Simulation summary

Q: What does BLYP give for Nb (at a pressure of 2 GPa)?
A: The volume is 19 Å³/atom.
In the lab, Nb (Im-3m) at ambient pressure shows a volume of 18.07 Å³/atom (diffraction).

Q: What does SevenNet-l3i5+D3(BJ) (machine-learned potential) give for ZrSn3O8 (space group P2, #3)?
A: The volume is 12 Å³/atom.

Q: What does DFT-PBE give for Ti2AlC MAX phase (space group P63/mmc)?
A: The volume is 14 Å³/atom.

Task: estimate the MACE-MPA-0 (machine-learned potential) result for rock-salt TiC (space group Fm-3m) (at 7.5 GPa).
Answer: volume 10 Å³/atom
As measured, TiC (Fm-3m) at ambient pressure has a volume of 10.13 Å³/atom (diffraction).

Q: What does DFT-PBEsol give for Cu (at a pressure of 2.5 GPa)?
A: The volume is 11 Å³/atom.
In the lab, Cu (Fm-3m) at ambient pressure shows a volume of 11.58 Å³/atom (diffraction).

Q: What does revPBE give for TiCoSi (space group P-62m)?
A: The volume is 13 Å³/atom.

Q: What does revPBE give for PbSnAsBi (space group R3m, #160)?
A: The volume is 38 Å³/atom.

Q: What does PBE+D3(BJ) give for Ge3S5Se (space group P3m1, #156)?
A: The volume is 20 Å³/atom.

Q: What does DFT-PBE give for PdAs2 (space group Pa-3)?
A: The volume is 19 Å³/atom.
Experiment gives PdAs2 (Pa-3) a volume of 17.87 Å³/atom (diffraction).

Task: estimate the MACE-MPA-0 (machine-learned potential) result for NiCu (space group I4_1/amd, #141) ((001) in-plane biaxial strain of +0.75%).
Answer: volume 11 Å³/atom

Task: estimate the DFT-PBE result for Lu3CuS3Te2 (space group P-62m) (-1.5% biaxial strain in the (10-10) plane).
Answer: volume 36 Å³/atom

Task: estimate the DFT-PBEsol result for AlBN2 (space group R3m, #160).
Answer: volume 8 Å³/atom

Q: What does DFT-PBEsol give for HgZnAl6 (space group P4/mmm) (-2.4% biaxial strain in the (110) plane)?
A: The volume is 16 Å³/atom.

Q: What does DFT-PBE give for ordered Mg0.5Cd0.5S0.5Se0.5 (space group P3m1, #156)?
A: The volume is 26 Å³/atom.

Task: estimate the DFT-PBE result for ordered GaAs0.6Sb0.4 (space group Cm, #8).
Answer: volume 26 Å³/atom

Q: What does PBE+D3(BJ) give for ordered HfMoS1.5Te2.5 (space group Pm, #6)?
A: The volume is 24 Å³/atom.

Task: estimate the PET-MAD-S 1.6 (machine-learned potential) result for NbW2Mo2 (space group Cm, #8) ((001) in-plane biaxial strain of +3.6%).
Answer: volume 17 Å³/atom

Task: estimate the DFT-PBE result for CsCrP2Se7 (space group C2).
Answer: volume 32 Å³/atom

Q: What does DFT-PBEsol give for Al2NP (space group R3m, #160) (uniaxially strained by +0.8% along [1-100])?
A: The volume is 15 Å³/atom.

Task: estimate the PBE+U result for KTl6VO6 (space group R-3m).
Answer: volume 24 Å³/atom

Q: What does DFT-PBEsol give for Sn3Si5 (space group P-43m) (at 2 GPa)?
A: The volume is 24 Å³/atom.

Q: What does DFT-PBEsol give for wurtzite AlP (space group P6_3mc, #186)?
A: The volume is 20 Å³/atom.

Q: What does DFT-PBE give for PtCo2Si6 (space group Immm, #71)?
A: The volume is 14 Å³/atom.

Task: estimate the vdW-DF result for TaSi5Ge6 (space group P-4m2, #115) (at a pressure of 6 GPa).
Answer: volume 22 Å³/atom

Task: estimate the DFT (r2SCAN) result for Mo2RuCo (space group P3m1, #156).
Answer: volume 14 Å³/atom

Q: What does PET-OMAD-S (machine-learned potential) give for HfTa2C3 (space group Immm)?
A: The volume is 11 Å³/atom.

Task: estimate the DFT-PBEsol result for Zr4In2BO (space group P-3m1, #164).
Answer: volume 18 Å³/atom

Q: What does DFT-PBE give for Ag2CuSn (space group P21/m) (+0.5% uniaxial strain along [001])?
A: The volume is 18 Å³/atom.

Q: What does PBE+D3(BJ) give for distorted 1T-NbTe2 (at a pressure of 6 GPa)?
A: The volume is 23 Å³/atom.
Measurements on NbTe2 (C2/m) at ambient pressure find a volume of 26.20 Å³/atom (diffraction).

Task: estimate the DFT (r2SCAN) result for D023 ZrAl3 (space group I4/mmm, #139) ((001) in-plane biaxial strain of +4.5%).
Answer: volume 18 Å³/atom
In experiments on unstrained ZrAl3 (I4/mmm), the volume is 17.28 Å³/atom (diffraction).

Q: What does SevenNet-0 (machine-learned potential) give for GaN ((0001) in-plane biaxial strain of +3.6%)?
A: The volume is 12 Å³/atom.
When unstrained GaN (P63mc) is measured, the volume is 11.52 Å³/atom (diffraction).

Q: What does Tersoff (force field) give for SiO2 (space group C2, #5)?
A: The volume is 19 Å³/atom.
In experiments on SiO2 (P3221), the volume is 12.56 Å³/atom (diffraction).